{"compound": "orthorhombic ordered Sn₀.₂₅Si₀.₇₅", "space_group": "No. 59", "system": "uniaxial [010] strain of -1.5%", "method": "mBJ", "calculated minimum vertical band gap [eV]": 1.001}
{"compound": "rhombohedral ordered Ba₀.₅Sr₀.₅Te", "space_group": "No. 166", "system": "uniaxial [11-20] strain of +1.5%", "method": "DFT-HSE06", "calculated minimum vertical band gap [eV]": 2.913, "E_strained − E_unstrained [meV per atom]": 1.102, "uniaxial stress σ (positive in tension) [GPa]": 0.602}
{"compound": "orthorhombic CdGePAs", "space_group": "No. 24", "method": "DFT (LDA)", "remark": "doubtful: the gap is so narrow that the bands may be crossed or inverted", "calculated minimum vertical band gap [eV]": 0.048}
{"compound": "hexagonal Hf₂N₂S", "space_group": "No. 194", "method": "DFT-PBEsol", "calculated minimum vertical band gap [eV]": 1.886}
{"compound": "tetragonal AgCuCl₂", "space_group": "No. 115", "method": "AM05", "calculated minimum vertical band gap [eV]": 0.417}
{"compound": "monoclinic Tl₂YLaTe₃S", "space_group": "No. 6", "method": "TPSS", "calculated minimum vertical band gap [eV]": 1.384}
{"compound": "NaSr2InI2Br4", "space_group": "P1", "system": "at 0.5 GPa", "method": "DFT-HSE06", "calculated minimum vertical band gap [eV]": 4.123}
{"compound": "monoclinic Ge₂BiSbSe₅", "space_group": "No. 8", "system": "uniaxial [100] strain of -0.5%", "method": "evGW@r2SCAN", "calculated minimum vertical band gap [eV]": 0.466}
{"compound": "monoclinic HfNa₂Cl₂Br₄", "space_group": "No. 12", "system": "in the In₂HfCl₂Br₄ lattice", "method": "DD-r2SCANH", "calculated minimum vertical band gap [eV]": 6.072}
{"compound": "tetragonal BiLiOSe", "space_group": "No. 129", "system": "biaxially strained by -1.5% in the (001) plane", "method": "AM05+SOC", "calculated minimum vertical band gap [eV]": 1.286}
{"compound": "LiNa2CuO2", "space_group": "I4/mmm", "method": "DFT-HSE06", "calculated minimum vertical band gap [eV]": 3.557}
{"compound": "ScNbO4", "space_group": "C2/m", "system": "on the lattice of AlNbO4", "method": "DFT-r2SCAN", "calculated minimum vertical band gap [eV]": 4.436, "lab value": "unstrained ScNbO4 (monoclinic wolframite-type, P2/c): band gap 4.8 eV (powder, UV-vis diffuse reflectance)"}
{"compound": "trigonal Zn₂MgO₃", "space_group": "No. 156", "system": "biaxially strained by +1% in the (0001) plane", "method": "LDA (VWN)", "calculated minimum vertical band gap [eV]": 1.237, "lab value": "Zn2MgO3 (alloy, P63mc): band gap 3.99 eV (film, optical transmission)"}
{"compound": "rhombohedral Sc₂CS", "space_group": "No. 160", "system": "biaxially strained by +1% in the (0001) plane", "method": "vdW-DF", "calculated minimum vertical band gap [eV]": 0.762}
{"compound": "orthorhombic HfSiGe₂O₈", "space_group": "No. 35", "method": "vdW-DF-cx", "calculated minimum vertical band gap [eV]": 2.207}
{"compound": "Ge2Si3", "space_group": "R-3m", "method": "BEEF-vdW", "calculated minimum vertical band gap [eV]": 1.034}